cubic perovskite KNiF3 (space group Pm-3m), +2.4% uniaxial strain along [110]
functional: GGA-PBE
atomic volume: 13.5 Å3/atom

baddeleyite titania, ε_biax = -1.6% in the (001) plane
functional: GGA-PBEsol
harmonic mean of the directional hole effective masses: 0.882 mₑ
E(ε) − E(0): 7.078 meV per atom
avg. in-plane stress (+ = tension): -7.219 GPa
expt.: unstrained TiO2 (anatase, I41/amd): hole mass 0.8 m_e

Pb3S2Se (space group I4/mmm), +0.8% biaxial strain in the (001) plane
functional: SevenNet-l3i5 (machine-learned potential)
atomic volume: 28.5 Å3/atom

SnCdSeTe (space group R3m)
functional: r²SCAN
density of electronic states g(E) within roughly 0.2 eV on either side of the Fermi level: 0.073 states/eV per atom

AgIn2 (space group No. 139), at 0.5 gigapascals
functional: LDA
density of electronic states g(E) within roughly 0.2 eV on either side of the Fermi level: 0.388 states/eV per atom
average electron speed at the Fermi level: 12.11 10⁵ m/s

tungsten sulfide selenide (space group No. 187), ε_biax = -1.2% in the (0001) plane
functional: GFN1-xTB (tight binding)
computed E_gap: 0.96 eV
expt.: WSeS (P3m1): optical gap 1.89 eV (film, 1 layer, 4 K, reflectance contrast and photoluminescence)

Ba2TiVS6 (space group P-3m1)
functional: LDA
theoretical density: 4.519 g/cm³
mean NN distance: 2.540 angstrom
lattice parameter a: 6.598 angstrom
lattice parameter c: 5.516 angstrom
average V-site bond length (6 nearest neighbors): 2.345 angstrom

GeSi2O6 (space group No. 21)
functional: HSE06@PBE
computed E_gap: 6.40 eV

InGaSeTe (space group No. 160), ε_biax = +1% in the (0001) plane
functional: PBE+D3(BJ)
E(ε) − E(0): 1.211 meV per atom
avg. in-plane stress (+ = tension): 0.700 GPa

YIn2GaO6 (space group No. 146), +1% [1-100] uniaxial strain
functional: GGA-PBE
⟨ε⊥⟩: -0.354 %

pyrite-type PtSb2 (space group Pa-3)
functional: r²SCAN
lattice parameter a: 6.501 angstrom
theoretical density: 10.60 g/cm³
mean NN distance: 2.696 angstrom
minimum distance from Pt to its nearest neighbors: 2.696 angstrom
longest Pt bond length in the first coordination shell: 2.696 angstrom
expt.: a = 6.43 Å (cubic), density 10.97 g/cm³ (geversite, X-ray density)

CuMnO2 (space group P-1), at 10 GPa
functional: PET-OMat-S (machine-learned potential)
remark: doubtful
atomic volume: 11.2 Å3/atom
expt.: CuMnO2 (C2/m) at ambient pressure: volume 11.38 Å³/atom (diffraction)

ZnNiB (space group Pmn21)
functional: GGA-PBE
atomic volume: 10.9 Å3/atom

Ca2AlTaO6 (space group No. 123)
functional: GGA-PBE
electron band mass: 0.42 mₑ

TiTaSiGe (space group No. 59), ε_biax = +2.4% in the (100) plane
functional: MACE-MPA-0 (machine-learned potential)
E(ε) − E(0): 11.34 meV per atom
avg. in-plane stress (+ = tension): 4.581 GPa

Pb2ZrRuO6 (space group No. 123)
functional: GGA-PBEsol
theoretical density: 8.867 g/cm³
mean NN distance: 2.157 angstrom
lattice parameter a: 4.032 angstrom
lattice parameter c: 8.094 angstrom
average Ru-site bond length (6 nearest neighbors): 1.997 angstrom